DFT results

Formula; Space group; Case; Theory; Remark; Result; experiment
KAgCdS2; P2/c; neutral K vacancy, 30-atom cell, from the pure elements; PBEsol; -; formation energy E_f 3.37 eV; -
La3Ag5Zn6; C2/m; neutral Zn vacancy (8-fold site), 28-atom cell; HSE06; -; density of states within about 0.4 eV of the Fermi energy 0.511 states/eV per atom; -
MgIn2Bi; P4/mmm; -; GAM; doubtful; density of states within about 0.4 eV of the Fermi energy 0.516 states/eV per atom; -
Ti6SnSb2; -; (10-10) film, about 12 Å thick (on the ordered crystal's own axes), with Ta for the outermost Ti; PBEsol+DMFT; -; "largest long-lived d-shell local moment in the paramagnetic state 0.341 μB; largest unscreened (instantaneous) d-shell local moment 1.701 μB; mass enhancement m*/m 1.264"; -
rhombohedral ordered Sb2Se0.5Te2.5; R3m, no. 160; germanium incorporated on the antimony sublattice (site 2 of 4), 1 out of 16; rVV10; -; substitution energy 0.18 eV; -
tetragonal Hf3 Ir1 Mn2; P4/mmm, no. 123; -; r2SCAN+rVV10; -; formation energy -0.41 eV per atom; -
AlB2-type tantalum diboride(11-20); P6/mmm, no. 191; d_slab = 6.2 Å; r2SCAN; -; density of states within about 0.2 eV of the Fermi energy 0.201 states/eV per atom; -
trigonal Au2 Sr1 Y1 Zn2; P-3m1, no. 164; -; PET-OMAD-S (machine-learned potential); -; lowest optical phonon frequency at Γ (imaginary shown as negative) 64.00 cm-1; -
tetragonal manganese(IV) oxide(110); I4/m, no. 87; d_slab = 20.6 Å; PBEsol; not the ground state; maximum atom-resolved spin moment 2.594 μB; -
ScOF; Pnma; -; HSE06; -; "calculated largest gap near E_F 6.941 eV; calculated gap between the highest occupied and lowest unoccupied levels 6.941 eV"; -
MgZn3Si2O8; Imm2; neutral O vacancy (next to 1 Mg, 2 Si and 1 Zn), 28-atom cell; r2SCAN+rVV10; -; "calculated largest gap near E_F 2.434 eV; calculated gap between the highest occupied and lowest unoccupied levels 2.434 eV"; -
triclinic manganese(II) pyrovanadate; P-1, no. 2; neutral missing oxygen atom (4-fold site), simulation box of 66 atoms; HSE06; -; "calculated gap between the highest occupied and lowest unoccupied levels 0.724 eV; total spin moment per cell 62 μB; maximum atom-resolved spin moment 4.300 μB"; -
GdCu2Ge2; I4/mmm; (100) surface, 4.0 Å film; HSE06; -; "spin polarisation in the vicinity of the Fermi level -5.50 %; maximum atom-resolved spin moment 7.129 μB"; -
Sc2 Sn1 Zn2; -; (100) thin film, approximately 10 Å thick, indexed in the unit cell of the ordered structure; HSE06; -; work function Φ 3.44 eV; -
Ca2PdAl3; P63/mmc; (10-10) surface, 4.8 Å film; r2SCAN; -; surface energy γ 0.91 J/m2; -
Sn2OFBr; Cmme; (110) surface, 7.7 Å film; LDA; -; calculated energy gap 1.77 eV; -
trigonal Ba1 Ir1 O6 Sb1(11-20); P312, no. 149; d_slab = 10.6 Å; HISS; -; ionization potential 6.90 eV; -
cubic Fe4 Sc1 Ta1; F-43m, no. 216; -; r2SCAN+rVV10; -; "density of states within about 0.4 eV of the Fermi energy 0.535 states/eV per atom; spin polarisation in the vicinity of the Fermi level 6.27 %; maximum atom-resolved spin moment 2.417 μB"; Fe4 Sc1 Ta1 (alloy, P63/mmc): ordered moment 0.38 μB (for Fe, 1.5 K, neutron powder diffraction)
monoclinic As1 Ca2 Ga1 Ge1; P21/m, no. 11; -; PBEsol; -; mean atomic volume 24.9 Å3/atom; -
orthorhombic Al1 Ni1 Rh1 Y2(100); Imm2, no. 44; d_slab = 4.1 Å; mBEEF; doubtful; density of states within about 0.2 eV of the Fermi energy 0.739 states/eV per atom; -
Ag5 Cu1; -; (010) thin film, ~8 Å thick ({11-20} of the parent hexagonal lattice), outermost Ag replaced by Au; BEEF-vdW; -; density of states within about 0.2 eV of the Fermi energy 0.279 states/eV per atom; -
orthorhombic O3 Pd1 Ra2(001); Immm, no. 71; d_slab = 13.5 Å; r2SCAN+SOC; -; CBM depth below vacuum 1.77 eV; -
monoclinic Ag2 Ba1 S2 Se2 Sn1; C2, no. 5; -; r2SCAN+SOC; -; calculated direct gap E_g,dir 1.148 eV; -
tetragonal Cu2 La1 Y1; P4/mmm, no. 123; neutral missing yttrium atom, 32-atom cell, chemical potentials of the pure elements; mBEEF; doubtful: it includes the strain energy of another functional's geometry; formation energy E_f 1.93 eV; -